r2SCAN-L gives Ti3Se4 (space group C2/m) (+2.4% shear strain between [010] and [001]) (remark: doubtful) a total magnetic moment per atom of 0.03 Bohr magnetons per atom. r2SCAN meta-GGA predicts that trigonal Ni2BaGe2O8 (space group P-3) has a total magnetic moment per atom of 0.00 Bohr magnetons per atom. HSE06 hybrid DFT predicts that rhombohedral RhCuF6 (space group R-3) has a total magnetic moment per atom of 0.25 Bohr magnetons per atom. r2SCAN meta-GGA gives orthorhombic PtCr (space group Pmma) (ε_biax = -1% in the (001) plane) a total magnetic moment per atom of 0.00 Bohr magnetons per atom. r2SCAN meta-GGA gives tetragonal Pd5MnCd4 (space group P4/mmm) (ferromagnetic (110) planes stacked antiferromagnetically) a total magnetic moment per atom of 0.00 Bohr magnetons per atom. r2SCAN+rVV10 predicts that rhombohedral MnMo3Se8 (space group R-3m) has a total magnetic moment per atom of 0.42 Bohr magnetons per atom. N12 predicts that tetragonal NiPtCo5Fe7 (space group P4mm) has a total magnetic moment per atom of 1.97 Bohr magnetons per atom. GAM predicts that orthorhombic Co7Mo (space group Pmmm) (in the FeCo7 lattice) has a total magnetic moment per atom of 1.40 Bohr magnetons per atom. r2SCAN meta-GGA predicts that hexagonal Al3FeZr2 (space group P63/mmc) (remark: not the ground state; doubtful) has a total magnetic moment per atom of 0.24 Bohr magnetons per atom. r2SCAN+rVV10 gives monoclinic CoCaSr2S6 (space group P21/c) a total magnetic moment per atom of 0.10 Bohr magnetons per atom. r2SCAN+rVV10 gives trigonal CrTa2Ba3O9 (space group P-3m1) a total magnetic moment per atom of 0.13 Bohr magnetons per atom. DFT (PBEsol) predicts that hexagonal Fe2ZrSb (space group P63/mmc) (remark: not the ground state) has a total magnetic moment per atom of 0.54 Bohr magnetons per atom. LDA (VWN) predicts that tetragonal Pd2USi2 (space group I4/mmm) has a total magnetic moment per atom of 0.00 Bohr magnetons per atom. r2SCAN+SOC gives α-Gd a total magnetic moment per atom of 7.90 Bohr magnetons per atom. As measured, Gd (P63/mmc) has a saturation moment per atom of 7.55 μB (literature value for single crystal). DFT (PBEsol) gives tetragonal V2NbO6 (space group P42/mnm) (in the NbMo2O6 lattice) a total magnetic moment per atom of 0.32 Bohr magnetons per atom. TASK predicts that hexagonal Sn2GaFe3 (space group P6/mmm) (remark: not the ground state) has a total magnetic moment per atom of 1.15 Bohr magnetons per atom. HSE06 hybrid DFT predicts that orthorhombic TiUCsTe5 (space group Pmma) (ε_biax = +2.4% in the (001) plane) has a total magnetic moment per atom of 0.30 Bohr magnetons per atom. r2SCAN meta-GGA predicts that rhombohedral AgCo3Ru (space group R3m) has a total magnetic moment per atom of 1.35 Bohr magnetons per atom. MS0 gives hexagonal AlMnNb (space group P63/mmc) (ferromagnetic (11-20) planes stacked antiferromagnetically) a total magnetic moment per atom of 0.00 Bohr magnetons per atom. PBEsol+SOC predicts that KNp2Te6 (space group Immm) has a total magnetic moment per atom of 0.65 Bohr magnetons per atom. r2SCAN meta-GGA gives monoclinic H4FeO2Cl2 (space group C2/m) a total magnetic moment per atom of 0.44 Bohr magnetons per atom. In the lab, it shows a saturation moment per atom of 0.4722 μB (in a saturating field, 4 K, static-field magnetization). DFT (PBEsol) predicts that trigonal FeAcO6Br (space group P312) has a total magnetic moment per atom of 0.22 Bohr magnetons per atom. WC predicts that CrNiF6 (space group R-3) has a total magnetic moment per atom of 0.00 Bohr magnetons per atom. r2SCAN meta-GGA predicts that tetragonal CoIrSc2 (space group I41/amd) has a total magnetic moment per atom of 0.08 Bohr magnetons per atom. rev-vdW-DF2 gives tetragonal Ni3Co5 (space group I-4m2) a total magnetic moment per atom of 1.25 Bohr magnetons per atom. HSE06 hybrid DFT gives Co2Pt2Ni3 (space group C2/m) (+0.8% uniaxial strain along [010]) (remark: doubtful: it relaxed to a cell whose proportions differ from the given one's by over 8%) a total magnetic moment per atom of 1.08 Bohr magnetons per atom. DFT (PBEsol) predicts that Mg3ZnV2O8 (space group R-3m) (+2.4% uniaxial strain along [0001], other dimensions held) has a total magnetic moment per atom of 0.14 Bohr magnetons per atom. MVS predicts that alpha-VSr2O4 has a total magnetic moment per atom of 0.14 Bohr magnetons per atom. r2SCAN+SOC gives tetragonal ZnPd2Co (space group P4mm) a total magnetic moment per atom of 0.47 Bohr magnetons per atom. r2SCAN meta-GGA predicts that tetragonal CoCu7 (space group I4/mmm) has a total magnetic moment per atom of 0.00 Bohr magnetons per atom. r2SCAN meta-GGA gives orthorhombic NiPt2Rh3Fe2 (space group Amm2) a total magnetic moment per atom of 1.17 Bohr magnetons per atom. HSE06 hybrid DFT predicts that monoclinic Ni3Pd2Co2 (space group Cm) has a total magnetic moment per atom of 1.04 Bohr magnetons per atom.